Task: estimate the PET-MAD-S 1.6 (machine-learned potential) result for Ti2Sn (P63/mmc) (-3% uniaxial strain along [11-20]).
Answer: volume 18.0 Å³/atom
In the lab, unstrained Ti2Sn (P63/mmc) shows a volume of 17.81 Å³/atom (diffraction).

Task: estimate the PBEsol result for SnGeAs$_2$ (I-42d).
Answer: volume 23.8 Å³/atom

Q: What does PET-OMat-S (machine-learned potential) give for the barium silicide BaSi$_2$ (P4$_3$32) (-1.2% biaxial strain parallel to (001))?
A: The volume is 25.6 Å³/atom.
When unstrained BaSi2 (P-3m1) is measured, the volume is 25.20 Å³/atom (diffraction).

Task: estimate the GFN1-xTB (tight binding) result for hcp Cu (P6$_3$/mmc) (+3% biaxial strain parallel to (0001)).
Answer: volume 14.4 Å³/atom
As measured, unstrained Cu (Fm-3m) has a volume of 11.81 Å³/atom (diffraction).

Q: What does EAM (force field) give for eta2-AlCu (+1.5% biaxial strain parallel to (001))?
A: The volume is 13.5 Å³/atom.
When unstrained AlCu (C2/m) is measured, the volume is 14.03 Å³/atom (diffraction).

Task: estimate the r²SCAN result for the hafnium zirconium oxide HfZrO$_4$ (P-4m2).
Answer: volume 11.1 Å³/atom

Q: What does PBEsol give for intermetallic W$_5$Co (Cmmm) (ε_[100] = -2.25%, uniaxial)?
A: The volume is 14.8 Å³/atom.

Q: What does r²SCAN give for intermetallic La$_3$Ru$_2$Sn$_3$ (C2/m)?
A: The volume is 26.1 Å³/atom.

Task: estimate the PBEsol result for Zr$_2$MnIr$_2$NiAl$_2$ (P-4m2).
Answer: volume 14.7 Å³/atom

Task: estimate the MACE-MPA-0 (machine-learned potential) result for the scandium nickel tin germanide Sc$_4$Ni$_6$SnGe$_3$ (Pm) (at 1.5 GPa).
Answer: volume 15.4 Å³/atom

Q: What does rVV10 give for AlSbSe$_4$ (C2/m)?
A: The volume is 25.0 Å³/atom.

Task: estimate the HSE06 result for intermetallic RhGa$_2$Al$_6$ (P-62m).
Answer: volume 16.4 Å³/atom

Q: What does mBEEF give for intermetallic CdZrCu$_4$ (F-43m)?
A: The volume is 14.2 Å³/atom.

Q: What does HSE12s give for intermetallic Sc$_4$PtAg$_2$Ga (R-3m)?
A: The volume is 19.2 Å³/atom.

Task: estimate the GFN1-xTB (tight binding) result for the tin silicide SnSi$_2$ (I4/mmm).
Answer: volume 16.7 Å³/atom

Q: What does HSE06+D3 give for C$_{10}$H$_{10}$O$_4$S$_2$ (P-1) (at 8 GPa)?
A: The volume is 7.8 Å³/atom.
Measurements on C10H10O4S2 (P-1) at ambient pressure find a volume of 10.29 Å³/atom (296 K, diffraction).

Q: What does rev-vdW-DF2 give for the hafnium zirconium vanadium sulfide HfZrVS$_6$ (P3m1)?
A: The volume is 20.5 Å³/atom.

Q: What does PET-MAD-S 1.6 (machine-learned potential) give for Ga2Al2N3P (R3m) (-1% biaxial strain in the (0001) plane)?
A: The volume is 12.5 Å³/atom.

Q: What does r²SCAN give for the yttrium chloride YCl$_3$ (Pmmn)?
A: The volume is 28.6 Å³/atom.
In experiments on YCl3 (C2/m), the volume is 31.05 Å³/atom (diffraction).

Task: estimate the PBEsol result for the indium scandium aluminum oxide In$_2$ScAlO$_6$ (C2/m).
Answer: volume 11.0 Å³/atom

Q: What does PET-OMat-S (machine-learned potential) give for intermetallic ZnCu$_2$Ag (P4/mmm)?
A: The volume is 13.9 Å³/atom.

Task: estimate the PBEsol result for In7Te10 (R32) (-0.75% biaxial strain in the (0001) plane).
Answer: volume 35.0 Å³/atom
Measurements on unstrained In7Te10 (R32) find a volume of 35.52 Å³/atom (diffraction).

Task: estimate the N12 result for CsVCl3 (P63/mmc) (+1.5% biaxial strain in the (0001) plane) (remark: doubtful: the run may have ended in a false, metastable or unconverged electronic or spin state).
Answer: volume 27.5 Å³/atom
Experimentally, unstrained CsVCl3 (P63/mmc) has a volume of 26.79 Å³/atom (diffraction).

Q: What does HISS give for intermetallic Pt$_8$Zr (I4/mmm)?
A: The volume is 15.4 Å³/atom.

Task: estimate the vdW-DF2 result for In$_5$AlP$_5$Sb (P3m1) (ε_[1-100] = +2%, uniaxial).
Answer: volume 29.3 Å³/atom

Task: estimate the PET-OMat-S (machine-learned potential) result for AgCu2PTe4 (Fmm2).
Answer: volume 27.7 Å³/atom

Task: estimate the r2SCAN+D3(BJ) result for C$_6$H$_2$Al$_2$Cl$_2$O$_4$ (P-1).
Answer: volume 12.3 Å³/atom

Task: estimate the r²SCAN result for MgZnSSe (P2/m) (at 6 GPa).
Answer: volume 17.1 Å³/atom

Q: What does MACE-MPA-0 (machine-learned potential) give for the barium scandium oxide Ba$_2$Sc$_2$O$_5$ (C2/m)?
A: The volume is 17.2 Å³/atom.

Task: estimate the PBEsol result for SiO$_2$ (P1) (ε_[100] = +1%, uniaxial) (remark: doubtful: it relaxed to a cell whose proportions differ from the given one's by over 8%).
Answer: volume 17.3 Å³/atom
Measurements on unstrained SiO2 (P1) find a volume of 14.74 Å³/atom (diffraction).

Q: What does PBEsol give for intermetallic VRe (R-3m)?
A: The volume is 14.0 Å³/atom.

Task: estimate the r²SCAN result for intermetallic Co$_6$Zn$_3$Al$_2$Ga (Cmmm).
Answer: volume 11.3 Å³/atom